With r2SCAN+D4, we obtain for IrSe2 (Pnma) an average volume per atom of 19.6 A^3/atom. In the lab, IrSe2 (Pnma) shows a volume of 19.35 Å³/atom (diffraction).
Calculations on brownmillerite Sr2Co2O5 (Ima2, no. 46) with PBE yield an average volume per atom of 13.3 A^3/atom. As measured, it has a volume of 13.36 Å³/atom (diffraction).
With PBE, we obtain for Ba2GdInSe5 (Cmc21, no. 36) an average volume per atom of 31.0 A^3/atom. As measured, Ba2GdInSe5 (Cmc21) has a volume of 29.57 Å³/atom (153 K, diffraction).
Calculations on AuCu3-type LaPd3 with r2SCAN yield an average volume per atom of 18.6 A^3/atom. Experimentally, it has a volume of 18.98 Å³/atom (diffraction).
Calculations on gamma(H)-Bi2MoO6 with revPBE+D3 (remark: D3 may have made this false) yield an average volume per atom of 15.1 A^3/atom. As measured, Bi2MoO6 (Pca21) has a volume of 13.64 Å³/atom (diffraction).
With PBE+U, we obtain for wakefieldite (CeVO4) an average volume per atom of 14.7 A^3/atom. Experiment gives it a volume of 14.62 Å³/atom (diffraction).
With rev-vdW-DF2, we obtain for ilmenite NiTiO3 an average volume per atom of 10.0 A^3/atom. As measured, it has a volume of 10.08 Å³/atom (diffraction).
Calculations on La3LuSe6 (Pnnm, no. 58) with HSEsol yield an average volume per atom of 26.4 A^3/atom. Experiment gives it a volume of 26.68 Å³/atom (193 K, diffraction).
Calculations on cubic BAs with LAK yield an average volume per atom of 14.1 A^3/atom. As measured, BAs (F-43m) has a volume of 13.63 Å³/atom (diffraction).
Calculations on gamma-Ge3N4 (Fd-3m) with HSEsol yield an average volume per atom of 9.6 A^3/atom.
Calculations on CdI2-type MgI2 (P-3m1) with BLYP (remark: it relaxed far from the starting structure) yield an average volume per atom of 64.1 A^3/atom. Experimentally, MgI2 (P-3m1) has a volume of 34.18 Å³/atom (150 K, diffraction).
Calculations on Tl2CdSnSe4 (I-42m) with PBEsol yield an average volume per atom of 27.1 A^3/atom.